Compound  Space group  Case  Theory  Remark  Result  experiment
Mo3N4Nb  P-6m2  biaxially strained by +1% in the (0001) plane, cell otherwise fixed  PBE  doubtful: the average over energy may be far from the value at the Fermi level itself, and can even change the other way  density of states within about 0.4 eV of the Fermi level 0.468 states/eV per atom  -
C4SiSn3  P-43m  -  PET-OMAD-S (machine-learned potential)  -  shear modulus (Hill average) 88.03 GPa; Young's modulus (Hill average) 220.3 GPa; elastic constant C11 227.1 GPa; elastic constant C12 107.9 GPa; elastic constant C44 114.3 GPa; Poisson's ratio (Hill average) 0.251  -
alpha-Sr2VO4  I4/mmm  -  PBE  -  volume 13.4 Å³/atom  volume = 13.22 Å³/atom (diffraction)
MgZn2O3  P3m1  P3m1 order with 17% unlike pairs  HSE06@PBE  -  computed band gap 2.89 eV  MgZn2O3 (alloy, P63mc): band gap = 3.99 eV (film, optical transmission)
Cd2SSe  P3m1  -  PBE  -  elastic constant C33 79.66 GPa; elastic constant C44 13.44 GPa; Poisson's ratio (Hill average) 0.356; longitudinal speed of sound in a polycrystal 3.743 km/s; transverse speed of sound in a polycrystal 1.770 km/s; elastic Debye temperature 195.3 K  -
Be3CaO4  I-42m  -  PET-OMat-S (machine-learned potential)  -  lowest optical phonon at the zone centre (negative if imaginary) 226.7 cm⁻¹  -
CoLi2MnP2  P-4m2  +1% (001) biaxial strain  MACE-MPA-0 (machine-learned potential)  -  energy relative to the unstrained cell 1.213 meV/atom; mean in-plane stress, positive in tension 1.397 GPa  -
O4Ru  C2/c  pressure: 4 GPa  rev-vdW-DF2  -  volume 12.9 Å³/atom  -
Zr2Pd3AlCl2  I-4m2  at 0.5 GPa  PBE+D3(BJ)  -  volume 19.7 Å³/atom  -
Si5Sn  Imm2  pressure: 2 GPa  PBEsol  -  lattice constant a 3.932 Å; lattice constant b 11.80 Å; lattice constant c 5.585 Å; density 3.321 g/cm³; mean distance to the nearest neighbour 2.368 Å; mean distance from the Sn site to its 4 nearest neighbours 2.551 Å  -
AuCu2PdSn2  I4mm  -  PBEsol  -  density 10.84 g/cm³; mean distance to the nearest neighbour 2.653 Å; lattice constant a 3.942 Å; lattice constant c 13.16 Å; mean distance from the Pd site to its 10 nearest neighbours 2.779 Å  -
HfGa2  P6/mmm  -  PBE  -  density 10.07 g/cm³  -
InGaAl2O6  R3  -2.4% uniaxial strain along [0001]  PBEsol  -  lattice constant a 5.046 Å; lattice constant c 13.02 Å; density 5.804 g/cm³; mean distance to the nearest neighbour 1.906 Å; shortest distance from In to its first shell of neighbours 2.067 Å; longest distance from In to its first shell of neighbours 2.294 Å  -
CdIn2Li  F-43m  -  PET-MAD-S 1.6 (machine-learned potential)  -  lowest optical phonon at the zone centre (negative if imaginary) 73.32 cm⁻¹  -
LiCoOSe  R3m  -  PET-OMat-S (machine-learned potential)  -  lowest optical phonon at the zone centre (negative if imaginary) 170.6 cm⁻¹  -
wurtzite FLi  -  pressure: 6 GPa  LAK  -  volume 8.6 Å³/atom  FLi (Fm-3m) at ambient pressure: volume = 8.17 Å³/atom (diffraction)
GeSi  R-3m  -2% [11-20] uniaxial strain  PBEsol  doubtful: the result may have an error that comes from the set-up or the analysis; without LO-TO splitting  highest zone-center phonon 467 cm-1  Si0.5Ge0.5 (diamond-type random alloy, Fd-3m): highest zone-centre phonon = 490 cm⁻¹ (film, 300 K, Raman scattering)
Hf8O13  R-3  -  MACE-MPA-0 (machine-learned potential)  -  formation energy -3.24 eV/atom  -
WMoS2Se2  P-3m1  +1% uniaxial strain along [1-100], other dimensions held  r2SCAN+D3(BJ)  -  hole mass (harmonic mean over directions) 1.055 m_e; energy relative to the unstrained cell 1.184 meV/atom; uniaxial stress, positive in tension 2.118 GPa  -
CdSeTeZn  R3m  -  PBEsol  -  volume 28.5 Å³/atom  -
Rb2Pd3Se4  Fddd  +1% uniaxial strain along [010]  PBEsol  -  energy relative to the unstrained cell 0.195 meV/atom; uniaxial stress, positive in tension 0.285 GPa  -
Ca3Ga  Fm-3m  at 6 GPa  LDA  -  density of states within about 0.2 eV of the Fermi level 0.740 states/eV per atom; mean Fermi velocity 3.406 10⁵ m/s  -
VCoSi  P-62m  -  PET-OMat-S (machine-learned potential)  -  lowest optical phonon at the zone centre (negative if imaginary) 107.1 cm⁻¹  -
Al3Ni2Y  P6/mmm  -  PBEsol  -  volume 15.5 Å³/atom  -